## 3C-SiC, +2.4% uniaxial strain along [110]
PBE results
average volume per atom: 10.6 A^3/atom
measured: unstrained SiC (F-43m): volume = 10.35 Å³/atom (diffraction)

## gamma-VH2 [Fm-3m]
r2SCAN results
average volume per atom: 6.2 A^3/atom
measured: volume = 6.49 Å³/atom (diffraction)

## RuCoNiAl₃ [P4mm]
PET-OMAD-S (machine-learned potential) results
average volume per atom: 12.1 A^3/atom

## Cs₄Cl₃F [Pm3̄m]
PBEsol results
average volume per atom: 38.4 A^3/atom

## cubic Laves phase SrIr₂
PBE results
average volume per atom: 19.4 A^3/atom

## Au2S [Pn-3m]
PW91 results
average volume per atom: 25.6 A^3/atom
measured: volume = 21.09 Å³/atom (diffraction)

## B₂AsSb [P4̄m2]
PBE+SOC results
average volume per atom: 16.1 A^3/atom

## RhSe₂ [P4₂/mnm]
PBEsol results
average volume per atom: 20.1 A^3/atom
measured: RhSe2 (Pa-3): volume = 17.84 Å³/atom (diffraction)

## Nb₂C [P3̄m1]
PBEsol results
average volume per atom: 13.8 A^3/atom

## face-centered cubic Ag, -0.75% biaxial strain in the (001) plane
LDA results
average volume per atom: 16.2 A^3/atom
measured: unstrained Ag (Fm-3m): volume = 17.06 Å³/atom (diffraction)

## Lu [P6₃/mmc]
PBE results
average volume per atom: 29.2 A^3/atom
measured: volume = 29.50 Å³/atom (diffraction)

## ordered In₀.₅Ga₀.₅As₀.₅Sb₀.₅ [P4mm]
optB88-vdW results
average volume per atom: 27.9 A^3/atom

## GaB₂N₂P [P3m1]
PBEsol results
average volume per atom: 9.7 A^3/atom

## Li₂O [Fm3̄m], at 2 GPa
PET-OMAD-S (machine-learned potential) results
average volume per atom: 7.8 A^3/atom
measured: Li2O (Fm-3m) at ambient pressure: volume = 8.26 Å³/atom (diffraction)

## AlB2-type MgB2 [P6/mmm], at 5 GPa
WC results
average volume per atom: 9.4 A^3/atom
measured: MgB2 (P6/mmm) at ambient pressure: volume = 9.68 Å³/atom (diffraction)

## CsCl-type RuAl, +1.6% uniaxial strain along [110]
r2SCAN results
average volume per atom: 13.4 A^3/atom
measured: unstrained RuAl (Pm-3m): volume = 13.39 Å³/atom (diffraction)

## TiOS [P213]
PET-OMAD-S (machine-learned potential) results
average volume per atom: 12.9 A^3/atom

## fcc Ca, at 0.5 GPa
PBE results
average volume per atom: 39.2 A^3/atom
measured: Ca (Fm-3m) at ambient pressure: volume = 43.63 Å³/atom (299 K, diffraction)

## SrGaSiH [P3m1], -2% biaxial strain in the (0001) plane
PBE results
average volume per atom: 18.7 A^3/atom
measured: unstrained SrGaSiH (P3m1): volume = 19.00 Å³/atom (diffraction)

## zinc-blende GaP [F-43m], +0.75% biaxial strain in the (001) plane
GFN1-xTB (tight binding) results
average volume per atom: 22.7 A^3/atom
measured: unstrained GaP (F-43m): volume = 20.24 Å³/atom (diffraction)

## ordered Na₁.₅Li₀.₅O [Pn3̄m]
LDA results
average volume per atom: 12.2 A^3/atom

## AlB2-type NbB₂
PBE results
average volume per atom: 9.3 A^3/atom

## CrB-type CaSi, +0.8% biaxial strain in the (001) plane
optB86b-vdW results
average volume per atom: 23.6 A^3/atom
measured: unstrained CaSi (Cmcm): volume = 24.22 Å³/atom (diffraction)

## B2 ScIr [Pm-3m]
PET-OMAD-S (machine-learned potential) results
average volume per atom: 16.2 A^3/atom
measured: volume = 16.48 Å³/atom (diffraction)

## rock salt ZrN [Fm3̄m], at 8 GPa
optB88-vdW results
average volume per atom: 11.8 A^3/atom
measured: ZrN (Fm-3m) at ambient pressure: volume = 11.99 Å³/atom (diffraction)

## B1 ScS
MACE-MPA-0 (machine-learned potential) results
average volume per atom: 17.6 A^3/atom
measured: volume = 17.23 Å³/atom (diffraction)

## purple plague (AuAl₂) [Fm3̄m]
r2SCAN results
average volume per atom: 18.1 A^3/atom
measured: volume = 18.00 Å³/atom (diffraction)

## Cu3Au-type PdCu₃, +1.6% biaxial strain in the (001) plane
optB86b-vdW results
average volume per atom: 12.7 A^3/atom
measured: unstrained PdCu3 (Pm-3m): volume = 12.56 Å³/atom (diffraction)

## CrB-type ScSi
PBE results
average volume per atom: 18.1 A^3/atom

## B2 HfRu [Pm3̄m]
r2SCAN results
average volume per atom: 16.9 A^3/atom
measured: volume = 16.77 Å³/atom (diffraction)

## wurtzite InN, at 4.5 GPa
GFN1-xTB (tight binding) results
average volume per atom: 16.5 A^3/atom
measured: InN (P63mc) at ambient pressure: volume = 15.39 Å³/atom (diffraction)

## rock-salt ScAs [Fm-3m]
PBE results
average volume per atom: 20.7 A^3/atom
measured: volume = 20.39 Å³/atom (diffraction)